## K2NiF4-type Ca2SiO4, Si-site Mo, 1 in 5
DFT-PBEsol results
substitution energy E_sub: 4.25 eV

## LaCrS3 (Pnma), (001) surface, 19.4 Å film
SevenNet-l3i5 (machine-learned potential) results
surface energy: 0.70 J/m2

## Pt2ZrS2Se4 (Cm, #8), isolated sheet, 1 layer
rVV10 results
remark: doubtful
E_vac − E_VBM: 5.80 eV

## Mn3Ge2 (R-3m, #166)
DFT-PBEsol results
isotropic aggregate VS: 3.010 km s⁻¹
Debye temperature ΘD from the average sound velocity: 427.4 K

## Ag3FeF7 (Cmmm, #65)
HSE12s results
remark: not the ground state
largest single-site spin moment (m_max): 4.354 Bohr magnetons

## NiZrGeAs (P4/nmm), (100) surface, 5.6 Å film
PBEsol+DMFT results
max. long-lived d moment (PM state): 0.096 Bohr magnetons
largest instantaneous d-shell moment m_inst: 1.020 Bohr magnetons
quasiparticle mass enhancement: 1.127

## CdZnS2 (Cm)
DFT-HSE06 results
theoretical minimum direct band gap: 2.520 eV

## ZnIr3 (P-6m2, #187), (11-20) face, 8.2 Å film
DFT-HSE06 results
theoretical bandgap: 0.00 eV

## PbSr4Se5 (I4/m, #87), neutral Pb-on-Sr antisite defect, 30-atom cell, from the pure elements
SevenNet-0+D3(BJ) (machine-learned potential) results
formation energy: 3.15 eV

## AuPtTi (P4/nmm, #129)
PET-OMat-S (machine-learned potential) results
remark: without LO-TO splitting
top zone-centre optical mode: 256 1/cm

## AlGa4Ni5 (P4/mmm, #123)
vdW-DF2 results
DOS within ~0.2 eV of EF: 0.396 states/eV per atom

## Zn3CdTe4 (P1, #1), neutral vacant Zn site (site 1 of 3), 32-atom cell
DFT-HSE06 results
theoretical largest gap near EF: 1.985 eV
theoretical E_LUMO − E_HOMO: 0.000 eV

## TaTi3C3 (Cmcm, #63)
PET-OMAD-S (machine-learned potential) results
volume per atom: 11.4 Å3/atom

## Sn6In2CuAu3 (P-3m1, #164), (10-10) face, 3.8 Å film
r2SCAN+D3(BJ) results
DOS within ~0.2 eV of EF: 0.576 states/eV per atom

## Rh6Mg5Te (Cmmm, #65)
DFT-PBEsol results
Debye temperature ΘD from the average sound velocity: 424.8 K

## GaIn2Cu3Se6 (C2, #5), Cu-site Cd (site 2 of 4), 1 in 6
rMS-RPBEl results
remark: doubtful: it includes the strain energy of another functional's geometry
substitution energy E_sub: 0.22 eV

## Bi2AlGa (R3m, #160)
HISS results
DOS within ~0.2 eV of EF: 0.013 states/eV per atom

## powellite (MoCaO4), Ca-site Pd, 1 in 4
r2SCAN+rVV10 results
net spin magnetic moment per cell: 2 Bohr magnetons
largest single-site spin moment (m_max): 1.354 Bohr magnetons

## AlGaAs2 (P-3m1, #164), (11-20) face, 5.6 Å film
r2SCAN+rVV10+SOC results
remark: doubtful: the cell's symmetry or starting geometry may have kept it from a lower structure
DOS within ~0.2 eV of EF: 0.451 states/eV per atom

## AlIn7Ba2 (P-4m2, #115), neutral H at an interstitial site, 40-atom cell, from the pure elements
r2SCAN+D3(BJ) results
formation energy: 0.28 eV

## RbAg2FeV2O8 (P-3)
r2SCAN+rVV10 results
remark: not the ground state
largest single-site spin moment (m_max): 4.051 Bohr magnetons
experimental value: ordered moment 3.3 μB (for Fe, 1.5 K, neutron powder diffraction)

## NiCu3Al6 (P3m1), neutral Al vacancy (site 1 of 6), 30-atom cell, from the pure elements
PET-OMat-S (machine-learned potential) results
formation energy: 1.46 eV

## GaHf2C (R3m, #160), neutral vacant Hf site (site 2 of 2), 28-atom cell, from the pure elements
MS1 results
remark: doubtful: it includes the strain energy of another functional's geometry
formation energy: 5.09 eV

## Sr2CoPtO6, (100) film, about 8 Å thick, with S for the outermost O
DFT-PBEsol results
theoretical bandgap: 0.00 eV

## LaSc3Al8 (Cm), neutral Al vacancy (site 4 of 4), 36-atom cell, from the pure elements
r2SCAN+SOC results
remark: doubtful: it includes the strain energy of another functional's geometry
formation energy: 1.99 eV

## VPd7 (I4/mmm), (100) surface, 5.8 Å film
DFT-PBEsol results
DOS within ~0.2 eV of EF: 1.140 states/eV per atom
degree of spin polarisation around EF: 27.34 %
largest single-site spin moment (m_max): 1.088 Bohr magnetons

## CoRuSc2 (P4/mmm, #123), (110) face, 11.1 Å film
DFT-r2SCAN results
surface energy: 2.07 J/m2

## PdCaP (Pmc2_1, #26)
DFT-r2SCAN results
theoretical bandgap: 0.00 eV

## BaO8Cl2 (Fddd, #70), O-site N (2-fold site), 1 in 32
r2SCAN+D4 results
substitution energy E_sub: 4.55 eV

## Li3AgLu4Te8 (P-3m1)
DFT (LDA) results
remark: doubtful: it includes the strain energy of another functional's geometry
formation energy referenced to the P-3m1 phases of LiLuTe2 and AgLuTe2: 1.025 meV atom⁻¹

## Mg3CdS4 (P-43m), Ga substituting for Cd, 1 in 8
DFT-HSE06 results
remark: doubtful
net spin magnetic moment per cell: 1 Bohr magnetons

## MgCdTe2 (R3m), Bi substituting for Mg (site 1 of 2), 1 in 8
DFT-r2SCAN results
theoretical largest gap near EF: 0.596 eV
theoretical E_LUMO − E_HOMO: 0.596 eV